Simulation summary

## NiRh₃Ge (space group Cmcm)
r²SCAN results
volume per atom: 13.1 Å3/atom

## Zr₆RuRh (space group I4/mmm)
r²SCAN results
volume per atom: 20.2 Å3/atom

## BiRhSe (space group P2₁3)
r²SCAN results
volume per atom: 21.2 Å3/atom

## KSnVCl₆ (space group P312)
r²SCAN+U+rVV10 results
volume per atom: 28.8 Å3/atom

## CrRhPt (space group I4mm)
r²SCAN results
volume per atom: 14.0 Å3/atom

## BaCa2F (space group Fd-3m)
r²SCAN+rVV10 results
volume per atom: 38.2 Å3/atom

## oxammite ((NH₄)₂C₂O₄·H₂O)
r²SCAN+rVV10 results
volume per atom: 7.8 Å3/atom
measured: volume = 8.30 Å³/atom (diffraction)

## Ba₂IrCuGa₆ (space group R3̄m)
r²SCAN results
volume per atom: 22.1 Å3/atom

## La₃Al₅O₁₂ garnet
r²SCAN results
volume per atom: 11.9 Å3/atom

## C13H10Cl5NO (space group P-1)
r²SCAN+rVV10 results
volume per atom: 11.9 Å3/atom

## FrNbF₆ (space group P4₂/mcm)
r²SCAN results
volume per atom: 21.9 Å3/atom

## Mn2WGa (space group Fm-3m)
r²SCAN results
volume per atom: 14.2 Å3/atom

## Hf₂AgZn₃ (space group Fmmm)
r²SCAN results
volume per atom: 17.1 Å3/atom

## Ti₆MoPd (space group I4/mmm)
r²SCAN results
volume per atom: 16.4 Å3/atom

## K2SeBr6 (space group Fm-3m)
r²SCAN+rVV10 results
volume per atom: 30.9 Å3/atom
measured: volume = 30.91 Å³/atom (diffraction)

## BaSrMg2 (space group P4/mmm)
r²SCAN results
volume per atom: 39.4 Å3/atom

## Ti₃SbTe₃ (space group P6₃/m)
r²SCAN+rVV10 results
volume per atom: 26.6 Å3/atom

## Ba₃ZrP₃ (space group Cmce)
r²SCAN+rVV10 results
volume per atom: 32.1 Å3/atom

## LaPt₃Cu₂ (space group P6/mmm)
r²SCAN results
volume per atom: 17.3 Å3/atom

## MgAg2Ga (space group P63/mmc)
r²SCAN results
volume per atom: 18.3 Å3/atom

## CsNpF₅ (space group C2/c)
r²SCAN+U results
volume per atom: 27.3 Å3/atom

## Ba₆NiAu₂ (space group Pnnm)
r²SCAN results
volume per atom: 47.0 Å3/atom

## Ta₂Fe₃Co (space group R3̄m)
r²SCAN results
volume per atom: 13.1 Å3/atom

## Ca6Sn2NCl (space group Fm-3m)
r²SCAN+rVV10 results
volume per atom: 25.7 Å3/atom

## SrCu₂Zn₃ (space group P6/mmm)
r²SCAN results
volume per atom: 17.2 Å3/atom

## AgAl₇ (space group R3̄m)
r²SCAN results
volume per atom: 16.1 Å3/atom

## Ba₂LaCo₂TaO₈ (space group P2/m)
r²SCAN+U results
volume per atom: 13.7 Å3/atom

## NaPbAlF6 (space group P-31c)
r²SCAN results
volume per atom: 14.2 Å3/atom

## Zr6Ir5Cu (space group Immm)
r²SCAN results
volume per atom: 17.7 Å3/atom

## Mn₂Si₄O₁₁ (space group P1̄)
r²SCAN+U results
volume per atom: 11.5 Å3/atom

## Rb₂AgScI₆ (space group Fm3̄m)
r²SCAN+rVV10 results
volume per atom: 39.8 Å3/atom

## FeNiP (space group P6̄2m)
r²SCAN results
volume per atom: 11.0 Å3/atom